Sr$_3$Zr$_2$O$_7$ in I4/mmm, at the lattice parameters of Sr$_3$Ru$_2$O$_7$ by PBE → mean distance to the nearest neighbour 2.124 Å, mean distance from the Zr site to its 6 nearest neighbours 2.011 Å
Ba3B2As4 in P212121, at 2 GPa by r2SCAN → mean electron mass 0.70 electron masses
Ti$_2$SiN in R$\bar{3}$m, +0.75% (11$\bar{2}$0) biaxial strain by PBE → volume 12.7 Å³ per atom
CuAl in Pm$\bar{3}$m, at the lattice parameters of NiAl by PBE (remark: doubtful) → elastic constant C11 176.3 GPa
GaSe, 2D sheet by SCAN → electron affinity 3.66 eV
R-Nb$_2$O$_5$, +2% (001) biaxial strain by LDA → energy relative to the unstrained cell 15.02 meV/atom, mean in-plane stress, positive in tension 8.688 GPa
Ge$_4$SSe$_7$ in C2, +0.5% (010) biaxial strain by r2SCAN → hole mass (harmonic mean over directions) 0.540 m_e, energy relative to the unstrained cell 0.235 meV/atom, mean in-plane stress, positive in tension 0.264 GPa
TaNbFe$_4$In$_2$ in R$\bar{3}$m, +2.4% (0001) biaxial strain by PBE → strain normal to the (0001) plane -1.564 %
W6PtAg in Pm-3 by EAM (force field) → volume 16.7 Å³ per atom
Mn$_3$Ni$_3$SbP$_2$ in P$\bar{6}$ by r2SCAN → density of states within about 0.2 eV of the Fermi level 0.561 states/eV per atom, spin polarisation near the Fermi level -15.19 %, largest spin moment on one atom 3.374 μB
Sr3V2O8 in R-3m by PBE → mean electron mass 2.07 electron masses
PtAu in P$\bar{6}$m2, under uniaxial strain of +0.5% in the [0001] direction by MS2 → volume 15.9 Å³ per atom
Co$_2$ZrSi$_2$ in I4/mmm by PBEsol → volume 13.1 Å³ per atom
Hf2ZrN2 in R-3m by PBE → lattice constant a 3.240 Å, lattice constant c 23.40 Å, density 11.15 g/cm³, mean distance to the nearest neighbour 2.269 Å, shortest distance from Zr to its first shell of neighbours 2.307 Å, longest distance from Zr to its first shell of neighbours 2.307 Å
GeBr$_4$ in P$\bar{4}$3m, +3% (001) biaxial strain by HSE06@PBE → theoretical band gap 3.62 eV
fluorite-type NiSi$_2$, under uniaxial strain of -1.5% in the [110] direction by PBE → volume 13.4 Å³ per atom [experiment: unstrained NiSi2 (Fm-3m): volume 13.17 Å³/atom (diffraction)]
moncheite (PtTe$_2$), +3% uniaxial deformation along [0001], cell otherwise fixed by r2SCAN+D3(BJ) → lowest optical phonon at the zone centre (negative if imaginary) 108.0 cm⁻¹
AuInO$_2$ in P4mm by r2SCAN+D4 → density of states within about 0.2 eV of the Fermi level 0.538 states/eV per atom, mean Fermi velocity 2.253 10⁵ m/s
wurtzite AlP in P6$_3$mc, at the lattice parameters of GaP by PBE → lowest optical phonon at the zone centre (negative if imaginary) 105.5 cm⁻¹, mean electronic relative permittivity 8.202 [experiment: unstrained AlP (F-43m): electronic permittivity 7.5 (300 K)]
WTi$_3$Si$_2$Ge$_2$ in Pm by AM05 → density of states within about 0.2 eV of the Fermi level 0.545 states/eV per atom
RuOs in Cmmm by PBE → volume 14.6 Å³ per atom
WO3 in Pm-3m, -1.5% uniaxial strain along [110] by PBEsol (remark: without LO-TO splitting) → top optical phonon 590 cm⁻¹
InGaO3 in Cm by vdW-DF-C09 → mean electron mass 0.19 electron masses
Mg$_2$TeS in P$\bar{4}$m2 by r2SCAN → hole mass (harmonic mean over directions) 0.612 m_e
Sc$_3$InAlN$_5$ in Imm2, +1.5% equibiaxial strain in (001), other strain components zero by PBE → energy relative to the unstrained cell 7.150 meV/atom, mean in-plane stress, positive in tension 6.822 GPa
Fe$_2$Mn in I4/mmm by PBEsol (remark: doubtful) → lattice constant a 2.428 Å, lattice constant c 10.57 Å, density 8.875 g/cm³, mean distance to the nearest neighbour 2.428 Å, shortest distance from Fe to its first shell of neighbours 2.428 Å, longest distance from Fe to its first shell of neighbours 2.512 Å
Cs$_2$PbO$_3$ in Cmcm by PBEsol → theoretical smallest direct gap 1.603 eV
Ba2ScNbO6 in Pmm2, +2.4% biaxial strain in the (010) plane by r2SCAN → volume 14.6 Å³ per atom
CdSnO$_3$ in R32, +3% equibiaxial strain in (0001), other strain components zero by PBEsol → lowest optical phonon at the zone centre (negative if imaginary) 64.01 cm⁻¹
Sr$_2$ZrTiO$_6$ in P4mm by rigid-ion Morse (force field) → energy relative to the P4/mmm structure 0.00 meV/atom
rutile WO2 in P42/mnm by PBE → density of states within about 0.2 eV of the Fermi level 0.310 states/eV per atom
TaTi3N4 in Pmm2 by PBEsol → density 8.016 g/cm³, mean distance to the nearest neighbour 2.146 Å, lattice constant a 2.891 Å, lattice constant b 5.455 Å, lattice constant c 5.000 Å, mean distance from the Ti site to its 6 nearest neighbours 2.151 Å